Calculated properties

At the DFT-PBEsol level, CoFe (space group P4/nmm, No. 129) shows a mean density of states in a window of roughly ±0.2 eV centred on EF of 0.798 states/eV per atom, a ⟨vF⟩ of 3.725 10⁵ m/s, a spin polarisation in the vicinity of the Fermi level of -25.05 %, a largest on-site spin moment of 2.363 μB, a directionally averaged bare plasma frequency of 6.115 eV and a basal-plane Drude plasma energy ħω_p of 6.456 eV. As measured, CoFe (Pm-3m) has an ordered moment of 2.9 μB (for Fe, ordered alloy, neutron diffraction and magnetometer).
According to WC, RuSi2 (space group Fm-3m, No. 225) (cell parameters taken from CoSi2) has a mean density of states in a window of roughly ±0.2 eV centred on EF of 0.586 states/eV per atom and a ⟨vF⟩ of 6.619 10⁵ m/s.
According to DFT (LDA), rock-salt yttrium phosphide has a mean density of states in a window of roughly ±0.2 eV centred on EF of 0.120 states/eV per atom.
According to DFT-r2SCAN, a nanosheet of ordered Hf0.5Ti0.5SeTe (+1% equibiaxial in-plane strain) (remark: doubtful) has a mean density of states in a window of roughly ±0.2 eV centred on EF of 0.209 states/eV per atom.
At the DFT-r2SCAN level, CaF2-type cobalt disilicide (-2.25% isotropic strain within the (110) plane) shows a mean density of states in a window of roughly ±0.2 eV centred on EF of 0.318 states/eV per atom, a ⟨vF⟩ of 7.791 10⁵ m/s, a total energy per atom referenced to zero strain of 14.76 meV per atom and an average in-plane stress (tensile positive) of -8.798 GPa.
According to PBE+D3(BJ), Mg2GeHgO4 (space group R3m, No. 160) has a mean density of states in a window of roughly ±0.2 eV centred on EF of 0.251 states/eV per atom.
According to DFT-PBEsol, Co3Ge2 (space group P-6m2, No. 187) (ε_[0001] = -0.75%, uniaxial) has a mean density of states in a window of roughly ±0.2 eV centred on EF of 0.927 states/eV per atom, a spin polarisation in the vicinity of the Fermi level of -30.23 %, a largest on-site spin moment of 0.809 μB, a total energy per atom referenced to zero strain of 0.740 meV per atom and a uniaxial stress (+ tensile, − compressive) of -2.532 GPa.
According to DFT-PBE, PbGa (space group I-4m2, No. 119) has a mean density of states in a window of roughly ±0.2 eV centred on EF of 0.589 states/eV per atom and a ⟨vF⟩ of 10.22 10⁵ m/s.
At the DFT-PBEsol level, Ag3Sb (space group Pmm2) (+0.5% biaxial strain in the (001) plane) shows a mean density of states in a window of roughly ±0.2 eV centred on EF of 0.274 states/eV per atom and an average in-plane stress (tensile positive) of 0.585 GPa.
At the DFT-PBEsol level, Y2Co2AlAs (space group P4mm, No. 99) shows a mean density of states in a window of roughly ±0.2 eV centred on EF of 0.893 states/eV per atom, a spin polarisation in the vicinity of the Fermi level of 23.91 % and a largest on-site spin moment of 0.273 μB.
At the DFT-PBE level, LaRu3Si2 (space group P6/mmm, No. 191) (+3% isotropic strain within the (0001) plane) shows a mean density of states in a window of roughly ±0.2 eV centred on EF of 0.688 states/eV per atom, a total energy per atom referenced to zero strain of 8.524 meV per atom and an average in-plane stress (tensile positive) of 2.093 GPa.
According to TPSS, ordered Si1.5Ge0.5C (space group P3m1, No. 156) has a mean density of states in a window of roughly ±0.2 eV centred on EF of 0.242 states/eV per atom.
At the DFT-r2SCAN level, LuVMo2 (space group P2/m, No. 10) (cell parameters taken from ScVMo2) shows a mean density of states in a window of roughly ±0.2 eV centred on EF of 0.877 states/eV per atom and a ⟨vF⟩ of 4.272 10⁵ m/s.
According to WC, Fe3Zn (space group Pm-3m, No. 221) has a mean density of states in a window of roughly ±0.2 eV centred on EF of 0.961 states/eV per atom, a ⟨vF⟩ of 2.789 10⁵ m/s, a spin polarisation in the vicinity of the Fermi level of 16.39 % and a largest on-site spin moment of 2.212 μB.
According to DFT-PBEsol, iron monoboride (space group Pnma, No. 62) ((001) plane strained biaxially by -1.5%, remaining dimensions unchanged) has a mean density of states in a window of roughly ±0.2 eV centred on EF of 0.773 states/eV per atom, a spin polarisation in the vicinity of the Fermi level of -78.40 %, a largest on-site spin moment of 1.133 μB, a total energy per atom referenced to zero strain of 8.192 meV per atom and an average in-plane stress (tensile positive) of -11.64 GPa. As measured, unstrained FeB (Pnma) has an ordered moment of 1.1 μB (for Fe, 4 K, magnetisation).
At the PBE+D3(BJ) level, Sb2Se2Te (space group R3m, No. 160) (cell parameters taken from Ga2Se2Te) shows a mean density of states in a window of roughly ±0.2 eV centred on EF of 0.216 states/eV per atom.
At the PBE+D3(BJ) level, ordered NbS1.5Se0.5 (space group Pm, No. 6) shows a mean density of states in a window of roughly ±0.2 eV centred on EF of 0.829 states/eV per atom.
According to r2SCAN+rVV10, WVAs2Cl2 (space group P-6m2, No. 187) (under 2 GPa) has a mean density of states in a window of roughly ±0.2 eV centred on EF of 0.557 states/eV per atom.
According to DFT (LDA), GdYSi4 (space group I-4m2, No. 119) has a mean density of states in a window of roughly ±0.2 eV centred on EF of 0.499 states/eV per atom, a spin polarisation in the vicinity of the Fermi level of -18.25 % and a largest on-site spin moment of 6.830 μB.
At the PBE+D3 level, HgPbO3 (space group R32, No. 155) (cell parameters taken from HgGeO3) (remark: doubtful) shows a mean density of states in a window of roughly ±0.2 eV centred on EF of 0.101 states/eV per atom.
According to DFT-r2SCAN, tantalum (space group Im-3m, No. 229) (under 4 GPa) has a mean density of states in a window of roughly ±0.2 eV centred on EF of 1.241 states/eV per atom and a ⟨vF⟩ of 6.266 10⁵ m/s.
According to DFT-PBE, InBSb2 (space group R3m, No. 160) (under 1 GPa) has a mean density of states in a window of roughly ±0.2 eV centred on EF of 0.218 states/eV per atom and a ⟨vF⟩ of 4.587 10⁵ m/s.
At the DFT-PBEsol level, HfZr2Ni3Al3 (space group Amm2) (+0.75% biaxial strain in the (001) plane) shows a mean density of states in a window of roughly ±0.2 eV centred on EF of 0.484 states/eV per atom, a total energy per atom referenced to zero strain of 1.443 meV per atom and an average in-plane stress (tensile positive) of 1.850 GPa.
At the SCAN level, TaVN2 (space group P-6m2, No. 187) (remark: doubtful) shows a mean density of states in a window of roughly ±0.2 eV centred on EF of 0.066 states/eV per atom.